| crystal | space group | case | method | remark | result | experimental value |
|---|---|---|---|---|---|---|
| ordered Cs$_{0.5}$K$_{0.5}$Br | P$\bar{3}$m1 | - | LDA (VWN) | - | calculated electronic band gap 3.99 eV | - |
| L11 NiCu | - | - | PBE | doubtful | density of states within about 0.2 eV of the Fermi energy 0.840 states/eV per atom | - |
| platinum molybdenum sulfide PtMoS$_4$ | P2/m | - | vdW-DF-cx | - | calculated electronic band gap 0.00 eV | - |
| ordered AlSe$_{0.5}$S$_{0.5}$ | - | 2D slab, cell parameters taken from Ga$_2$SeS | PBE0@PBE | - | calculated electronic band gap 3.41 eV | - |
| VCoSi | F-43m | - | SevenNet-l3i5 (machine-learned potential) | - | bulk modulus 222 GPa | - |
| berlinite (AlPO$_4$) | P3$_1$21 | cell parameters taken from GaPO$_4$ | LDA | - | calculated E$_g$^dir 5.694 eV | - |
| GaBP2 | P-4m2 | - | PBEsol | - | D$_{calc}$ 3.823 g/cm³; ⟨d$_{NN}$⟩ 2.103 Å; lattice parameter along the a axis 3.472 Å; c 5.134 Å; ⟨d$_{NN}$⟩ (Ga site, 4-fold coordination) 2.291 Å | - |
| K6ZnSe4 | P63mc | - | HSE06@PBE | - | calculated E$_g$^dir 2.547 eV | - |
| CuAu-ordered InGaSb2 | P-4m2 | - | PBE | - | D$_{calc}$ 5.353 g/cm³; ⟨d$_{NN}$⟩ 2.754 Å; lattice parameter along the a axis 4.540 Å; c 6.444 Å; ⟨d$_{NN}$⟩ (Sb site, 4-fold coordination) 2.785 Å | - |
| WMoS4 | - | sheet, +1.5% biaxial strain in its plane | TPSS | - | VBM depth below vacuum 5.82 eV | - |
| nickel zinc gallium arsenide Ni$_3$Zn$_3$GaAs | Amm2 | cell parameters taken from Ni$_3$Zn$_3$GaSb | PBEsol | - | density of states within about 0.2 eV of the Fermi energy 0.491 states/eV per atom | - |
| Pb2SbNbO6 | Pmm2 | - | r2SCAN | - | formation energy per atom -1.64 eV per atom | - |
| high-temperature Na$_2$Ti$_3$Cl$_8$ | - | - | SevenNet-0 (machine-learned potential) | - | formation energy per atom -1.61 eV per atom | - |
| strontium titanium niobium oxide Sr$_2$TiNbO$_6$ | P4/mmm | +0.8% [110] uniaxial strain | r2SCAN | - | calculated electronic band gap 0.00 eV | - |
| ordered ZnS$_{0.25}$Se$_{0.25}$Te$_{0.5}$ | P2/m | - | MACE-MPA-0 (machine-learned potential) | - | lowest zone-center optical phonon frequency (negative if imaginary) -85.41 cm-1 | - |
| TiMo2SiC4 | P3m1 | P3m1 order with 10% unlike pairs | optB86b-vdW | - | calculated electronic band gap 0.00 eV | - |
| tetragonal BaNi2As2 | I4/mmm | at 3 GPa | PET-OMat-S (machine-learned potential) | - | V/N 19.4 Å3/atom | - |
| PbB2GeO6 | R-3 | +3% biaxial strain in the (0001) plane | PBEsol | - | calculated E$_g$^dir 3.788 eV | - |
| Hf$_2$Zr$_2$C$_3$N | R$\bar{3}$m | ε$_{biax}$ = +1.6% in the (10$\bar{1}$0) plane | PBE | - | lattice parameter along the a axis 3.288 Å; c 32.70 Å; D$_{calc}$ 9.484 g/cm³; ⟨d$_{NN}$⟩ 2.312 Å; distance from hafnium to the closest atom in its first coordination shell 2.315 Å; longest Hf bond length in the first coordination shell 2.379 Å | - |
| barium nickel aluminum oxide Ba$_2$NiAl$_3$O$_8$ | P2$_1$ | - | r2SCAN | - | magnetic moment 0.21 μB/atom | - |
| barium aluminum hafnium oxide BaAl$_2$HfO$_6$ | R32 | - | PBE | - | harmonic average of the effective mass of holes over crystal directions 1.084 m_e | - |
| CuSbS$_2$ | Pnma | +5.4% [100]/[001] shear strain | HSE06 | - | calculated E$_g$^dir 1.735 eV | unstrained CuSbS2 (orthorhombic chalcostibite, Pnma): smallest direct gap = 1.41 eV (powder, UV-VIS-NIR diffuse reflectance) |
| ordered GaTe$_{0.25}$Se$_{0.5}$S$_{0.25}$ | P3m1 | - | MACE-MPA-0+D3(BJ) (machine-learned potential) | - | Voigt–Reuss–Hill shear modulus 18.47 GPa; Hill Young's modulus E$_H$ 46.62 GPa; elastic tensor component C$_{11}$ 71.82 GPa; elastic tensor component C$_{12}$ 20.99 GPa; elastic tensor component C$_{13}$ 15.06 GPa; elastic tensor component C$_{33}$ 52.91 GPa | - |
| sodium tin tungsten oxide Na$_6$SnWO$_8$ | P2 | ε$_{biax}$ = -1.2% in the (001) plane | optB88-vdW | - | calculated electronic band gap 2.61 eV | - |